Simulation summary

Within rev-vdW-DF2, Ag6GaSb (space group P-6m2) (remark: doubtful: it includes the strain energy of another functional's geometry) is found to have an E_form of 0.0 eV atom⁻¹.

Within r2SCAN meta-GGA, CrNO4 (space group Cmcm) is found to have an E_form of -0.9 eV atom⁻¹.

Within GLLB-SC, AlGaSc2O6 (space group Cm) is found to have a me* of 0.49 mₑ.

Within Tersoff (force field), 4H-germanium (space group P6_3/mmc) (P63/mmc starting geometry) is found to have a V/N of 23 Å3/atom. In experiments on Ge (Fd-3m), the volume is 22.63 Å³/atom (diffraction).